{"formula": "LN-type ZnSnO3", "case": "biaxially strained by +0.75% in the (11-20) plane", "xc": "PBEsol+D3(BJ)", "electron band mass [m_0]": 0.18}
{"formula": "WAg3", "sg": "Pm-3m", "xc": "SevenNet-0 (machine-learned potential)", "bulk modulus B0 [GPa]": 117}
{"formula": "Fe6GeO8", "sg": "Fm-3m", "case": "at 6 GPa", "xc": "PBEsol+SOC", "average DOS within approximately ±0.4 eV of the Fermi level [states/eV per atom]": 0.826, "highest spin moment of any atom [μB]": 1.969, "largest absolute orbital contribution to an atom's magnetic moment [μB]": 0.073}
{"formula": "Ru2NiAl3", "sg": "P4/mmm", "xc": "PBEsol", "cell volume per atom [Å³ per atom]": 12.8}
{"formula": "LiPdAu3C6N6", "sg": "P312", "xc": "PBEsol", "computed bandgap energy [eV]": 0.00}
{"formula": "RbMnSb", "sg": "P4/nmm", "case": "in the RbMnBi lattice", "xc": "HSE06", "computed minimum direct band gap [eV]": 1.617, "highest spin moment of any atom [μB]": 4.379, "measured": "unstrained RbMnSb (P4/nmm): ordered moment 4.22 μB (for Mn, at 9.9 K, by neutron diffraction)"}
{"formula": "Ba4BiI5", "sg": "Immm", "xc": "r²SCAN", "ΔEf [eV/atom]": -2.00}
{"formula": "3R-Lu2CCl2", "case": "external pressure of 2 GPa", "xc": "HSE06+D3", "cell volume per atom [Å³ per atom]": 19.7}
{"formula": "C2H6P10S2", "sg": "P-1", "xc": "r2SCAN+D3(BJ)", "remark": "doubtful: it includes the strain energy of another functional's geometry", "ΔEf [eV/atom]": 0.15}
{"formula": "B1 CdO", "xc": "HSE06", "computed minimum direct band gap [eV]": 2.155, "measured": "smallest direct gap 2.28 eV"}
{"formula": "Li4FeN2", "sg": "Immm", "xc": "PET-OMat-S (machine-learned potential)", "Hill shear modulus [GPa]": 25.76, "polycrystalline Young's modulus (Hill) [GPa]": 65.39, "Poisson's ratio (Voigt–Reuss–Hill average)": 0.269, "polycrystalline P-wave velocity [km/s]": 6.127, "vt (polycrystal) [km/s]": 3.444, "Debye characteristic temperature from elastic data [K]": 495.7}
{"formula": "Mg2GeO4", "sg": "Imma", "xc": "evGW0@r2SCAN", "computed bandgap energy [eV]": 6.39, "measured": "Mg2GeO4 (spinel, Fd-3m): optical gap 5.1 eV (film, spectroscopic ellipsometry)"}